With r²SCAN+rVV10, we obtain for Mn<sub>2</sub>CoAl in No. 216 (shear strain of +3% between the [110] and [001] directions) a computed energy gap of 0.00 eV.
Calculations on PCl2Br in P1 (on the lattice of AsCl2Br) with HISS yield a computed energy gap of 3.75 eV.
With LDA, we obtain for Y<sub>2</sub>Pt<sub>2</sub>Te in No. 187 (at the lattice parameters of Y<sub>2</sub>Ni<sub>2</sub>Te) a computed energy gap of 0.00 eV.
With HSE, we obtain for antimony in No. 123 a computed energy gap of 0.00 eV. Experiment gives Sb (amorphous) a band gap of 0.1 eV.
With HSE, we obtain for ordered ZnSe<sub>0.8</sub>Te<sub>0.2</sub> in No. 119 (+2% biaxial strain parallel to (100)) a computed energy gap of 1.72 eV.
With AM05, we obtain for Lu2Si2O7 in C2/m a computed energy gap of 4.79 eV. In experiments on Lu2Si2O7 (C2/m), the optical gap is 7.15 eV (10 K, exciton peak in synchrotron VUV luminescence excitation).
Calculations on Zr<sub>6</sub>CuSn in No. 200 with SG4 yield a computed energy gap of 0.00 eV.
Calculations on SbRh<sub>3</sub> in No. 221 with HSE yield a computed energy gap of 0.00 eV.
With HSE, we obtain for AgNi<sub>2</sub>Ga in No. 123 a computed energy gap of 0.00 eV.
With r²SCAN-L, we obtain for rock-salt scandium monosulfide (uniaxially strained by +1.2% along [110]) a computed energy gap of 0.00 eV. When unstrained ScS (Fm-3m) is measured, the band gap is 0 eV (metallic, no gap).
With evGW0@r²SCAN, we obtain for ordered Mg<sub>0.6</sub>Hg<sub>0.4</sub>Se in No. 160 a computed energy gap of 1.43 eV.
Calculations on BaAgAl<sub>2</sub> in No. 166 with r²SCAN-L yield a computed energy gap of 0.00 eV.
With HSE, we obtain for Ag<sub>2</sub>ZnSiO<sub>4</sub> in No. 82 a computed energy gap of 2.08 eV.
Calculations on CaF2-type cobalt disilicide (-1% biaxial strain parallel to (111)) with HSE yield a computed energy gap of 0.00 eV.
Calculations on A15 trimolybdenum silicide with LDA yield a computed energy gap of 0.00 eV. Experiment gives it a band gap of 0 eV (a metal, no gap).
With HSE, we obtain for MgAuP in No. 129 a computed energy gap of 0.00 eV.
Calculations on NbWSiC<sub>3</sub> in No. 156 (+1.6% biaxial strain parallel to (10-10)) with HSE yield a computed energy gap of 0.00 eV.
With B3PW91, we obtain for BaPdO<sub>3</sub> in No. 182 (at the lattice parameters of CaPdO<sub>3</sub>) a computed energy gap of 3.68 eV.
With v2-sregTM, we obtain for V<sub>2</sub>Zn<sub>5</sub>In in No. 21 a computed energy gap of 0.00 eV.
With r²SCAN, we obtain for TiCuZnGa in No. 47 (at the lattice parameters of TiAuZnGa) a computed energy gap of 0.00 eV.
Calculations on GaAl<sub>2</sub>As<sub>2</sub>Sb in No. 119 with HSE06@PBE yield a computed energy gap of 1.68 eV.
Calculations on KNaAg<sub>2</sub>Se<sub>2</sub> in No. 164 with PBEsol+D3 (remark: doubtful: the gap is so narrow that the bands may be crossed or inverted) yield a computed energy gap of 0.02 eV.
Calculations on AgSn<sub>2</sub>Te<sub>3</sub> in No. 71 (uniaxially strained by +2% along [010]) with HSE03 yield a computed energy gap of 0.00 eV.
With revM11, we obtain for PtZnF<sub>6</sub> in No. 148 a computed energy gap of 10.48 eV.